Computed values

formula, symmetry, case, experiment, theory, remark, result
Bi, -, atomically thin sheet, -, r²SCAN, -, E_vac − E_VBM 4.35 eV
AlNaK2F6, #225, "biaxial ε∥ = -2%, (111) plane", "unstrained AlNaK2F6 (cubic Fm3m elpasolite, Fm-3m): a = 8.119 Å (X-ray diffraction); unstrained AlNaK2F6 (elpasolite, Fm-3m): density 2.99 g/cm³ (given as specific gravity)", GGA-PBEsol, -, lattice parameter a 8.056 Å; density 3.079 g/cm³; mean NN distance 2.055 Å; minimum first-shell distance around Na 2.215 Å; largest Na–ligand distance in the first coordination shell 2.215 Å; strain component in the direction normal to (111) 1.573 %
GeS, #225, with the lattice vectors of GeSe, -, SevenNet-0 (machine-learned potential), -, G_VRH 38.70 GPa; E_Hill 83.83 GPa; elastic constant C11 122.8 GPa; elastic constant C12 -11.15 GPa; elastic constant C44 26.34 GPa; isotropic Poisson ratio (VRH) 0.083
BN, F-43m, -, band gap 6.0 eV (cubic), GLLB-SC, -, calculated band-gap energy 6.62 eV
NbScSr2O6, #123, -, -, GGA-PBEsol, -, min. optical phonon freq. at Γ (imag. as negative) -147.3 cm⁻¹
Sc2YN3, #164, -2% strain applied along the [0001] axis, -, GGA-PBE, -, mean lateral strain ε_lat 0.398 %
Cd2Ti2P3Cl3, C2/m, -, -, PET-OMat-S+D3(BJ) (machine-learned potential), -, min. optical phonon freq. at Γ (imag. as negative) -89.65 cm⁻¹
InScLa2O6, #14, "biaxial ε∥ = -2.4%, (001) plane", -, MACE-MPA-0 (machine-learned potential), -, atomic volume 13.7 Å^3/atom
Cd7Pt3, #229, -, -, PET-OMAD-S (machine-learned potential), -, atomic volume 20.6 Å^3/atom
Cu7Ag2NiIr2, #25, -, -, MACE-MPA-0 (machine-learned potential), -, min. optical phonon freq. at Γ (imag. as negative) 64.00 cm⁻¹
Zr2NS, #166, -, -, SevenNet-0 (machine-learned potential), -, G_VRH 56.96 GPa; E_Hill 152.5 GPa; elastic constant C11 238.6 GPa; elastic constant C12 102.8 GPa; elastic constant C13 123.5 GPa; elastic constant C33 244.4 GPa
PbCdO2, -, atomically thin sheet, -, GGA-PBEsol, -, reciprocal of the direction-averaged inverse hole effective mass 0.574 m_0
hexagonal WO3, #191, +0.5% strain applied along the [11-20] axis, -, GGA-PBE, -, ΔE vs. the undeformed cell 0.341 meV atom⁻¹; uniaxial normal stress (compression negative) 1.735 GPa
ordered In0.25Ga0.75Sb, #160, -, -, r²SCAN, -, formation energy per atom -0.22 eV/atom
Li2AsPS6, Cm, +1% biaxial strain in the (100) plane, -, GGA-PBE, -, atomic volume 22.9 Å^3/atom
nevskite (BiSe), P-3m1, -, formation enthalpy -46.1 kJ/mol (298.15 K), MACE-MPA-0 (machine-learned potential), doubtful: it includes the strain energy of another functional's geometry, formation energy per atom -0.33 eV/atom
B2S2Te, #109, -, -, GGA-PBE, -, elastic constant C33 144.1 GPa; elastic constant C44 60.79 GPa; isotropic Poisson ratio (VRH) 0.156; vL (polycrystal) 5.960 km/s; aggregate shear-wave velocity VS 3.806 km/s; elastic-constant Debye temperature TD 483.6 K
GaAlIn2O6, #146, -, -, MACE-MPA-0 (machine-learned potential), -, atomic volume 11.0 Å^3/atom
TaAlBa2O6, #123, "biaxial ε∥ = -2%, (100) plane", -, GGA-PBEsol, -, atomic volume 12.4 Å^3/atom
Si2GeO6, #21, "biaxial ε∥ = -1.2%, (100) plane", -, GGA-PBEsol, -, electron effective mass 0.55 m_0
MoTiSi4, #38, +1.6% strain applied along the [100] axis, -, GGA-PBEsol, -, lattice parameter a 3.631 Å; lattice parameter b 3.435 Å; lattice parameter c 13.29 Å; density 5.132 g/cm³; mean NN distance 2.499 Å; minimum first-shell distance around Si 2.426 Å
perovskite ScLaO3, -, "biaxial ε∥ = +1.2%, (001) plane", "ScLaO3 (Pnma): a = 5.791, b = 8.095, c = 5.68 Å (diffraction, on the paper's own axes); unstrained ScLaO3 (perovskite, Pnma): density 5.786 g/cm³ (from unit-cell volume)", GGA-PBE, -, lattice parameter a 5.908 Å; lattice parameter b 8.243 Å; lattice parameter c 5.645 Å; density 5.602 g/cm³; mean NN distance 2.176 Å; minimum first-shell distance around La 2.389 Å
LiDySe2, R-3m, -, -, GGA-PBE, -, density of states N(E) averaged over approximately EF ± 0.2 eV 3.513 states/eV per atom; average Fermi velocity 0.175 10⁵ m/s; spin polarization near EF -99.91 %; largest local spin magnetic moment μ_spin 4.812 Bohr magnetons
HgZnSSe, #25, -, -, GGA-PBEsol, doubtful: the gap is so narrow that the bands may be crossed or inverted, calculated band-gap energy 0.07 eV